Within PET-MAD-S 1.6 (machine-learned potential), HfMoN2 (P-6m2, no. 187) is found to have a shear modulus (Hill average) of 155.4 GPa, a Young's modulus (Hill average) of 382.6 GPa, an elastic constant C11 of 450.8 GPa, an elastic constant C12 of 174.1 GPa, an elastic constant C13 of 94.44 GPa and an elastic constant C33 of 508.8 GPa.
InS (R3m, no. 160) was studied in PBE+D3(BJ), where its shear modulus (Hill average) equals 16.78 GPa, its Young's modulus (Hill average) equals 42.38 GPa, its elastic constant C11 equals 75.15 GPa, its elastic constant C12 equals 24.77 GPa and its elastic constant C13 equals 13.81 GPa.
Within MACE-MPA-0 (machine-learned potential), W2MoSi6 (C222, no. 21) is found to have a shear modulus (Hill average) of 187.4 GPa, a Young's modulus (Hill average) of 466.1 GPa, a Poisson's ratio (Hill average) of 0.244, a longitudinal speed of sound in a polycrystal of 7.973 km/s, a transverse speed of sound in a polycrystal of 4.642 km/s and an elastic Debye temperature of 645.3 K.
Within PET-OMat-S (machine-learned potential), GaBN2 (R3m, no. 160) is found to have a shear modulus (Hill average) of 121.2 GPa, a Young's modulus (Hill average) of 308.7 GPa, an elastic constant C11 of 343.8 GPa, an elastic constant C12 of 177.9 GPa, an elastic constant C13 of 100.9 GPa and an elastic constant C33 of 622.1 GPa.
Within PET-OMat-S (machine-learned potential), Zn2GeSiN4 (Pc, no. 7) is found to have a shear modulus (Hill average) of 104.9 GPa and a Young's modulus (Hill average) of 262.5 GPa.
AlP (P63mc, no. 186) (fixed AlAs cell) was studied in DFT (PBE), where its shear modulus (Hill average) equals 42.76 GPa, its Young's modulus (Hill average) equals 98.55 GPa, its elastic constant C11 equals 109.1 GPa, its elastic constant C12 equals 21.25 GPa and its elastic constant C13 equals 11.44 GPa.
wurtzite Si0.5Ge0.5 was studied in GFN1-xTB (tight binding), where its shear modulus (Hill average) equals 37.86 GPa, its Young's modulus (Hill average) equals 97.35 GPa, its energy relative to the P3m1 structure equals 13.85 meV/atom, its Poisson's ratio (Hill average) equals 0.285 and its Vickers hardness (empirical estimate) equals 5.717 GPa.
Within PET-MAD-S 1.6 (machine-learned potential), BaAlGe (P-6m2, no. 187) is found to have a shear modulus (Hill average) of 36.05 GPa, a Young's modulus (Hill average) of 87.45 GPa, an elastic constant C11 of 107.8 GPa, an elastic constant C12 of 28.65 GPa, an elastic constant C13 of 25.47 GPa and an elastic constant C33 of 85.36 GPa.
CaSi2 (P4332) was studied in PET-OMat-S (machine-learned potential), where its shear modulus (Hill average) equals 14.93 GPa, its Young's modulus (Hill average) equals 41.64 GPa, its elastic constant C11 equals 72.79 GPa, its elastic constant C12 equals 62.71 GPa, its elastic constant C44 equals 29.65 GPa and its Poisson's ratio (Hill average) equals 0.395.
Within PBE+D3(BJ), GeSnSe4 (P-3m1) is found to have a shear modulus (Hill average) of 18.68 GPa, a Young's modulus (Hill average) of 47.99 GPa, an elastic constant C11 of 106.8 GPa, an elastic constant C12 of 35.60 GPa, an elastic constant C13 of 22.55 GPa and an elastic constant C33 of 30.35 GPa.
Within SevenNet-l3i5 (machine-learned potential), TiInP2 (P4/mmm, no. 123) is found to have a shear modulus (Hill average) of 40.14 GPa, a Young's modulus (Hill average) of 105.1 GPa, an elastic constant C11 of 140.3 GPa, an elastic constant C12 of 79.20 GPa, an elastic constant C13 of 55.71 GPa and an elastic constant C33 of 166.2 GPa.
Within PET-MAD-S 1.6 (machine-learned potential), TlInNP (R3m, no. 160) is found to have a shear modulus (Hill average) of 31.01 GPa, a Young's modulus (Hill average) of 82.52 GPa, an elastic constant C11 of 126.5 GPa, an elastic constant C12 of 55.07 GPa, an elastic constant C13 of 52.22 GPa and an elastic constant C33 of 162.1 GPa.
CoNi7Al8 (Pmmm, no. 47) was studied in MACE-MPA-0 (machine-learned potential), where its shear modulus (Hill average) equals 74.29 GPa, its Young's modulus (Hill average) equals 194.9 GPa, its Poisson's ratio (Hill average) equals 0.312, its longitudinal speed of sound in a polycrystal equals 6.757 km/s, its transverse speed of sound in a polycrystal equals 3.533 km/s and its elastic Debye temperature equals 514.6 K.
Within SevenNet-0 (machine-learned potential), Ca2Hg3Sn (R-3m, no. 166) is found to have a shear modulus (Hill average) of 8.11 GPa, a Young's modulus (Hill average) of 22.71 GPa, an elastic constant C11 of 62.72 GPa, an elastic constant C12 of 38.67 GPa, an elastic constant C13 of 32.65 GPa and an elastic constant C33 of 34.94 GPa.
Hg2ZnSTe2 (P3m1) was studied in MACE-MPA-0+D3(BJ) (machine-learned potential), where its shear modulus (Hill average) equals 8.46 GPa, its Young's modulus (Hill average) equals 23.77 GPa, its elastic constant C11 equals 52.41 GPa, its elastic constant C12 equals 39.83 GPa, its elastic constant C13 equals 27.78 GPa and its elastic constant C33 equals 78.35 GPa.
Within PET-MAD-S 1.6 (machine-learned potential), InGaAlP3 (P3m1, no. 156) (fixed InGaAlAs3 cell) is found to have a shear modulus (Hill average) of 38.28 GPa, a Young's modulus (Hill average) of 90.50 GPa, an elastic constant C11 of 102.0 GPa, an elastic constant C12 of 23.01 GPa, an elastic constant C13 of 15.28 GPa and an elastic constant C33 of 115.7 GPa.
When InP (F-43m) is measured, the Poisson's ratio is 0.292 (isotropic average of measured elastic constants). When InP (zincblende, F-43m) is measured, the shear modulus is 36.5 GPa (isotropic polycrystal average) and the Young's modulus is 93.8 GPa (isotropic polycrystal average). rock-salt InP (Fm-3m) was studied in SevenNet-l3i5 (machine-learned potential), where its shear modulus (Hill average) equals 26.29 GPa, its Young's modulus (Hill average) equals 70.66 GPa, its elastic constant C11 equals 123.9 GPa, its elastic constant C12 equals 51.00 GPa, its elastic constant C44 equals 21.08 GPa and its Poisson's ratio (Hill average) equals 0.344.
Sr2LaTaAs4 (C2/m) was studied in MACE-MPA-0 (machine-learned potential), where its shear modulus (Hill average) equals 34.45 GPa, its Young's modulus (Hill average) equals 86.51 GPa, its Poisson's ratio (Hill average) equals 0.256, its longitudinal speed of sound in a polycrystal equals 4.121 km/s, its transverse speed of sound in a polycrystal equals 2.362 km/s and its elastic Debye temperature equals 261.3 K.
In the lab, Si (Fd-3m) shows a shear modulus of 66.6 GPa (isotropic aggregate from single-crystal elastic data), a Young's modulus of 169 GPa (along cantilever length), a C11 of 166 GPa (cubic, single crystal, 298 K), a C12 of 63.9 GPa (diamond cubic, single crystal, 300 K, picosecond acoustics phonon imaging), a C44 of 80.36 GPa and a Poisson's ratio of 0.28 (cubic). diamond cubic Si (Fd-3m) was studied in PET-MAD-S 1.6 (machine-learned potential), where its shear modulus (Hill average) equals 56.01 GPa, its Young's modulus (Hill average) equals 138.2 GPa, its elastic constant C11 equals 141.3 GPa, its elastic constant C12 equals 59.34 GPa, its elastic constant C44 equals 69.02 GPa and its Poisson's ratio (Hill average) equals 0.234.
As measured, ZnSe (F-43m) has a shear modulus of 28.5 GPa (polycrystal) and a Young's modulus of 71 GPa (298 K, Irtran 4). Within PET-OMAD-S (machine-learned potential), wurtzite ZnSe is found to have a shear modulus (Hill average) of 29.04 GPa, a Young's modulus (Hill average) of 75.71 GPa, an elastic constant C11 of 106.1 GPa, an elastic constant C12 of 49.12 GPa, an elastic constant C13 of 36.73 GPa and an elastic constant C33 of 120.3 GPa.
GdY3Ni4Sb4 (P-43m, no. 215) was studied in MACE-MPA-0 (machine-learned potential), where its shear modulus (Hill average) equals 54.97 GPa, its Young's modulus (Hill average) equals 138.6 GPa, its elastic constant C11 equals 183.5 GPa, its elastic constant C12 equals 53.04 GPa, its elastic constant C44 equals 49.02 GPa and its Poisson's ratio (Hill average) equals 0.261.
Within PET-OMAD-S (machine-learned potential), Cd4SSeTe2 (R3m, no. 160) is found to have a shear modulus (Hill average) of 15.00 GPa, a Young's modulus (Hill average) of 40.57 GPa, an elastic constant C11 of 69.62 GPa, an elastic constant C12 of 34.57 GPa, an elastic constant C13 of 31.63 GPa and an elastic constant C33 of 76.86 GPa.
Within SevenNet-0 (machine-learned potential), Li3Co2ZnO6 (C2/m, no. 12) is found to have a shear modulus (Hill average) of 30.52 GPa and a Young's modulus (Hill average) of 82.23 GPa.
NiAu2AgSn4 (P2/m) was studied in SevenNet-l3i5 (machine-learned potential), where its shear modulus (Hill average) equals 16.61 GPa, its Young's modulus (Hill average) equals 46.06 GPa, its Poisson's ratio (Hill average) equals 0.387, its longitudinal speed of sound in a polycrystal equals 3.046 km/s, its transverse speed of sound in a polycrystal equals 1.309 km/s and its elastic Debye temperature equals 156.8 K.